Simulation summary

| compound | space group | system | functional | remark | result | measured |
|---|---|---|---|---|---|---|
| monoclinic Fe₂Pt₃Mn | C2/m, monoclinic | - | HSE06 | not the ground state | formation energy per atom -0.60 eV per atom | - |
| hexagonal Ni₂InSb | P-6m2, hexagonal | - | GGA-PBEsol | without LO-TO splitting | highest optical phonon frequency at Γ 260 cm^-1 | - |
| hexagonal La₂LiCuSi₂ | P-6m2, hexagonal | - | MACE-MPA-0 (machine-learned potential) | - | cell volume per atom 22.3 Å³/atom | - |
| cubic Cs₂KLuCl₆ | Fm-3m, cubic | - | GGA-PBEsol | - | cell volume per atom 33.2 Å³/atom | - |
| Zr2NbN3 | P-3m1 | - | r²SCAN | - | D(E) averaged from about 0.2 eV below to about 0.2 eV above EF 0.348 states/eV per atom; orientationally averaged unscreened plasma frequency 7.990 eV; ab-plane unscreened plasma frequency 8.231 eV; Drude plasma energy ħω_p along the c axis 7.486 eV; directionally averaged resistivity–mean free path product 7.164 10⁻¹⁶ Ω m²; basal-plane resistivity scaling figure of merit (ρ0λ) 6.589 10⁻¹⁶ Ω m² | - |
| TaNb3Se2 | P4mm | -1.5% biaxial strain in the (001) plane | HSE06+D3(BJ) | - | D(E) averaged from about 0.2 eV below to about 0.2 eV above EF 0.337 states/eV per atom; E(ε) − E(0) 10.90 meV/atom; mean biaxial stress (tension positive) -7.017 GPa | - |
| tetragonal Ti₂V₂Pt | I4/mmm, tetragonal | - | GGA-PBEsol | - | compression modulus 185 GPa | - |
| beta-MoB | Cmcm | - | r²SCAN | - | cell volume per atom 10.3 Å³/atom | MoB (I41/amd): volume 10.23 Å³/atom (diffraction) |
| cubic PtPdAl₂ | Fm-3m, cubic | - | SevenNet-l3i5 (machine-learned potential) | - | lowest optical phonon frequency at Γ (imaginary shown as negative) 89.99 cm^-1 | - |
| tetragonal PbGeO₄ | P-42₁m, tetragonal | - | HISS | - | calculated lowest direct band-gap energy E_dir 2.661 eV; hole conductivity effective mass (directional harmonic mean) 1.601 m0 | - |
| Ca2IrRhN2 | Pmmm | - | vdW-DF | - | cell volume per atom 17.1 Å³/atom | - |
| cubic LiPd₂Sn | Fm-3m, cubic | - | HISS+SOC | - | lowest optical phonon frequency at Γ (imaginary shown as negative) 116.8 cm^-1 | - |
| tetragonal SnSi₆C | P-42m, tetragonal | - | GFN1-xTB (tight binding) | - | lowest optical phonon frequency at Γ (imaginary shown as negative) 21.42 cm^-1 | - |
| InGaBP3 | P3m1 | +0.5% biaxial strain in the (0001) plane | r²SCAN | - | cell volume per atom 19.2 Å³/atom | - |
| monoclinic Li₂CaI₄ | C2/m, monoclinic | - | PET-OMat-S (machine-learned potential) | - | formation energy per atom -1.50 eV per atom | - |
| wurtzite boron monophosphide | P6₃mc, hexagonal | - | r2SCAN+D3(BJ) | - | average ε∞ 8.674 | BP (F-43m): electronic permittivity 7.8 (300 K) |
| orthorhombic lanthanum(III) oxide (La₂O₃) | Pnma, orthorhombic | - | B3LYP+SOC | - | calculated band-gap energy 4.29 eV | La2O3 (P-3m1): band gap 6.0 eV (indirect, approximate) |
| trigonal MgZnSe₂ | P3m1, trigonal | at 4.5 GPa | GGA-PBEsol | - | lowest optical phonon frequency at Γ (imaginary shown as negative) 41.77 cm^-1; κl,avg (300 K) 6.829 W m-1 K-1; κL (⊥ c, 300 K) 7.340 W m-1 K-1; c-axis phonon thermal conductivity κph at room temperature 5.809 W m-1 K-1; average κL at room temperature (isotopically pure) 7.060 W m-1 K-1 | - |
| tetragonal Ba₄Ge₃O₁₀ | I4/mmm, tetragonal | - | GGA-PBEsol | - | cell volume per atom 13.0 Å³/atom | - |
| triclinic Mg₄Cd₂TeSe₅ | P1, triclinic | - | GGA-PBEsol | - | formation energy per atom -0.93 eV per atom | - |
| rhombohedral BaLaNO | R3m, rhombohedral | +1.5% biaxial strain in the (10-10) plane, other dimensions held | HSE06 | - | calculated lowest direct band-gap energy E_dir 2.085 eV; E(ε) − E(0) 5.601 meV/atom; mean biaxial stress (tension positive) 2.897 GPa | - |
| Mg2Sn2GeO8 | C2 | - | GGA-PBEsol | - | lowest optical phonon frequency at Γ (imaginary shown as negative) 131.3 cm^-1; average ε∞ 3.725; directionally averaged long-wavelength refractive index 1.930 | - |
| orthorhombic WRuCoIr | Pmmm, orthorhombic | - | LDA | - | calculated band-gap energy 0.00 eV | - |
| tetragonal CdZn₃Te₄ | P-4m2, tetragonal | +1.6% biaxial strain in the (001) plane | GGA-PBEsol | without LO-TO splitting | highest optical phonon frequency at Γ 186 cm^-1 | - |
| RuCoAl | Cmcm | -1.6% biaxial strain in the (001) plane | r²SCAN | - | D(E) averaged from about 0.2 eV below to about 0.2 eV above EF 0.683 states/eV per atom; spin polarization near the Fermi level -45.97 %; highest spin magnetic moment among all atomic sites 2.057 μB; E(ε) − E(0) 8.267 meV/atom; mean biaxial stress (tension positive) -6.372 GPa | - |
| Sr2IrPtCN | F222 | - | MS-B86bl | - | D(E) averaged from about 0.4 eV below to about 0.4 eV above EF 0.320 states/eV per atom | - |
| tetragonal Mo₄GaGe | P4/mmm, tetragonal | - | r²SCAN | - | formation energy per atom -0.04 eV per atom | - |
| rhombohedral Rb₃Ag₃Sb₂ | R-3m, rhombohedral | - | GGA-PBEsol | - | formation energy per atom -0.30 eV per atom | - |
| tetragonal TaNi₂ | I4/mmm, tetragonal | - | HSE06 | - | D(E) averaged from about 0.4 eV below to about 0.4 eV above EF 0.300 states/eV per atom; largest normal-mode wavenumber at the simulation cell's Brillouin-zone center 265.5 cm^-1 | - |
| orthorhombic ZnBiI | Cmcm, orthorhombic | +0.8% uniaxial strain along [001] | r2SCAN+D3(BJ)-ATM | - | E(ε) − E(0) 0.283 meV/atom; uniaxial stress (tension positive) 0.308 GPa | - |
| tetragonal TaW₅Rh₂ | P-4m2, tetragonal | - | OFR2 | doubtful: it includes the strain energy of another functional's geometry | formation energy per atom 0.02 eV per atom | - |
| SiGe | P21 | -1% uniaxial strain along [100] | r²SCAN | - | first-shell Ge bond distance (max.) 2.474 Å; ⟨ε⊥⟩ 0.166 % | - |